DFT results

corundum-type In2S3 by PBEsol+D3 (remark: without LO-TO splitting) -> highest Γ-point phonon frequency 350 cm-1 [experimental value: In2S3 (beta, I41/amd): highest zone-centre phonon = 368 cm⁻¹ (300 K, Raman)]
cubic Zr-Rh-Bi compound ZrRhBi (F-43m), +2% biaxial strain parallel to (001) by MACE-MPA-0+D3(BJ) (machine-learned potential) -> average volume per atom 22.1 Å³ per atom
tetragonal Mg-Y-Ru compound Mg2YRu2 (I4/mmm) by PBEsol -> bulk modulus B_0 87 GPa
SrSnO3 (Imma), +2.25% shear strain between [001] and [100] by PBEsol (remark: without LO-TO splitting) -> highest Γ-point phonon frequency 730 cm-1
FeSi-type RuGe, ε_[110] = +1%, uniaxial by r²SCAN (remark: without LO-TO splitting) -> highest Γ-point phonon frequency 300 cm-1
tetragonal Ta-Ni-Cd compound TaNi6Cd (P4/mmm) by PBEsol -> min. optical phonon freq. at Γ (imag. as negative) 112.2 cm-1
pyrite-type MgSe2 (Pa-3) by PBEsol -> total energy with respect to the Pnnm structure -45.40 meV/atom
Fe2CoNiPd4P4 (I-42m), +2.25% shear strain between [100] and [001] by PBEsol -> calculated energy band gap 0.00 eV
tetragonal calcium scandium antimonide CaScSb (P4/nmm) by r²SCAN (remark: doubtful) -> 300 K lattice-scattering resistivity in the basal plane 86.13 μΩ·cm, phonon resistivity ρ_ph parallel to c at T = 300 K 90.50 μΩ·cm, electron-phonon coupling constant λ 0.298, mean free path of electrons at 300 K 5.152 nm
vacancy-ordered double perovskite Cs2ZrBr6 by r²SCAN (remark: doubtful) -> conduction-band effective mass 1.79 m_e
tetragonal Ir-Zn-Ga compound Ir2ZnGa (P4/mmm) by r²SCAN (remark: without LO-TO splitting) -> highest Γ-point phonon frequency 250 cm-1
hexagonal Sc-Ti-Zn compound ScTi2Zn6 (P6/mmm) by PBEsol+DMFT -> calculated energy band gap 0.00 eV